How well do first-principles methods describe Na3VSi4O11·H2O (P-1)?

### Volume
| source | value | notes |
|---|---|---|
| measured | 11.95 Å³/atom | diffraction |
| r²SCAN+U | 11.82 Å³/atom | calculated |